Computed values

Compound; Space group; Case; Method; Result; experiment
InRh₂Mn; No. 123; (001) biaxial strain, ε = -2%; DFT (r2SCAN); "lattice constant a 3.068 Å; lattice constant c 6.364 Å; density 10.41 g/cm³; mean distance to the nearest neighbour 2.666 Å; shortest distance from In to its first shell of neighbours 2.741 Å; longest distance from In to its first shell of neighbours 3.182 Å"; -
TlSbF₆; No. 166; initial structure: R3̄m; hybrid DFT (HSE06); "lattice constant a 7.893 Å; lattice constant c 8.042 Å; density 5.053 g/cm³; mean distance to the nearest neighbour 2.040 Å; shortest distance from Tl to another atom 3.031 Å"; -
C₃₆H₃₂O₄; No. 2; at a pressure of 1 GPa; rVV10; "lattice constant a 8.086 Å; lattice constant b 8.795 Å; lattice constant c 9.868 Å; density 1.424 g/cm³; mean distance to the nearest neighbour 1.152 Å; shortest distance from H to its first shell of neighbours 1.087 Å"; C36H32O4 (P-1): a = 8.496, b = 9.22, c = 10.151 Å (single crystal, 293 K, single-crystal X-ray diffraction, on the paper's own axes)
Pd₈Fe₃; No. 12; -; DFT (r2SCAN); "lattice constant a 8.632 Å; lattice constant b 3.799 Å; lattice constant c 10.01 Å; density 10.73 g/cm³; mean distance to the nearest neighbour 2.677 Å; β of the conventional cell 106.0 °"; -